Simulation summary

The (1 1 0) surface of Cu2InMg (space group #225) (8.9 Å thick) was studied in DFT-HSE06 (remark: doubtful), where its E_vac − EF equals 4.09 eV.

Within DFT (LDA), a Cr_V center (site 2 of 2) in C6Ta2V3W (space group #2) (1-in-6 replacement) is found to have a density of states N(E) averaged over approximately EF ± 0.4 eV of 0.488 states/eV per atom, a near-EF spin polarization of 1.65 %, a M_tot per cell of 0.479 μ_B and a maximum local spin moment of 0.574 μ_B.

A Te_Se center in InPd5Se (space group #123) (1-in-4 replacement) was studied in HSEsol, where its density of states N(E) averaged over approximately EF ± 0.4 eV equals 0.316 states/eV per atom.

Within DFT-HSE06, Al substituting for Zn (next to 12 Ni, 1 Zn and 3 Zr) in ZrNi8Zn3 (space group P3m1) (1 in 9) is found to have a density of states N(E) averaged over approximately EF ± 0.4 eV of 0.533 states/eV per atom.

Within DFT-HSE06, the (1 0 1) surface of Al5CuRh4 (space group #123) (11.6 Å thick) (remark: doubtful: it includes the strain energy of another functional's geometry) is found to have a surface energy γ of 2.64 J m-2.

Al6Cu3LiNi2Zr6 (space group #174) was studied in MACE-MPA-0 (machine-learned potential), where its formation energy per atom equals -0.46 eV atom⁻¹.

A neutral Nb vacancy in Hf3Ta2NbN6 (space group P3m1) (48-atom cell) was studied in DFT-HSE06, where its density of states N(E) averaged over approximately EF ± 0.4 eV equals 0.183 states/eV per atom.

Within DFT-PBEsol, a thin (100)-oriented layer of MoTa3 (film thickness ~9 Å, {110}-oriented with respect to the parent cubic axes, V in place of the outermost Mo) is found to have a calculated electronic band gap of 0.00 eV.

A La_i^{0} center in Al8LaMn4 (space group #139) (calculated in a cell of 26 atoms) was studied in DFT-HSE06 (remark: not the ground state), where its density of states N(E) averaged over approximately EF ± 0.4 eV equals 0.367 states/eV per atom, its near-EF spin polarization equals -25.24 %, its M_tot per cell equals 24.91 μ_B and its maximum local spin moment equals 3.587 μ_B.

Se4SnZr (space group #36) was studied in PET-MAD-S 1.6+D3(BJ) (machine-learned potential), where its minimum optical phonon frequency ω_min at the Γ point (imaginary modes negative) equals 30.09 cm-1.

Within SevenNet-l3i5 (machine-learned potential), a v_Se^{0} center in HgLi2Se4Si (space group #121) (32-atom host supercell, chemical potentials taken from the elemental phases) is found to have an E_form of 2.24 eV.

Experiment gives undoped Sb2SeTe2 (alloy, R-3m) a band gap of 0.24 eV (300 K, infrared transmission). A Br_Se center (6-fold site) in Sb2SeTe2 (space group #2) (1-in-6 replacement) was studied in HSE06+D3(BJ), where its calculated maximum bandgap in the neighbourhood of the Fermi energy equals 0.261 eV and its calculated gap between the highest occupied and lowest unoccupied levels equals 0.000 eV.